How well do first-principles methods describe KBrF4 (I4/mcm)?

Volume. Experiment gives 17.63 Å³/atom (diffraction) and 17.61 Å³/atom (diffraction). Calculations give 18.34 Å³/atom with PBE0, 17.44 Å³/atom with HSE06+D3, 16.99 Å³/atom with r2SCAN+rVV10, 17.63 Å³/atom with PBEsol, 17.47 Å³/atom with PET-MAD-S 1.6 (machine-learned potential), 17.54 Å³/atom with r2SCAN+U, 15.91 Å³/atom with LDA, 19.04 Å³/atom with PBE, 17.78 Å³/atom with PET-OMAD-S (machine-learned potential), 18.34 Å³/atom with HSE06, 17.54 Å³/atom with r2SCAN and 17.67 Å³/atom with optB88-vdW.

Formation energy. Experiment gives -967.4 kJ/mol, or -1.671 eV/atom (formation enthalpy, quoted from Shagalov's 2010 dissertation). Calculations give -1.799 eV/atom with PET-MAD-S 1.6 (machine-learned potential), -1.741 eV/atom with PBEsol, -1.744 eV/atom with r2SCAN, -1.779 eV/atom with r2SCAN+rVV10, -1.683 eV/atom with HSE06+D3, -1.673 eV/atom with PBE, -1.64 eV/atom with PBE0, -1.636 eV/atom with HSE06 and -1.758 eV/atom with r2SCAN+U.

Lattice constant c. Experiment gives 11.103 Å (diffraction), 11.051 Å (single crystal, 100 K, single-crystal X-ray diffraction) and 11.1 Å (diffraction). Calculations give 11.2 Å with HSE06, 11.11 Å with PBEsol and 11.06 Å with r2SCAN.

Lattice constant a. Experiment gives 6.1 Å (single crystal, 100 K, single-crystal X-ray diffraction), 6.17 Å (diffraction) and 6.174 Å (KBrF4 type). Calculations give 6.261 Å with HSE06, 6.171 Å with PBEsol and 6.142 Å with r2SCAN.

Highest zone-center phonon (calculated without LO-TO splitting). In the lab it is 530 cm⁻¹ (Raman spectroscopy). Calculations give 508 cm⁻¹ with PET-OMAD-S (machine-learned potential), 514 cm⁻¹ with r2SCAN, 518 cm⁻¹ with r2SCAN+rVV10 and 511.1 cm⁻¹ with PBEsol.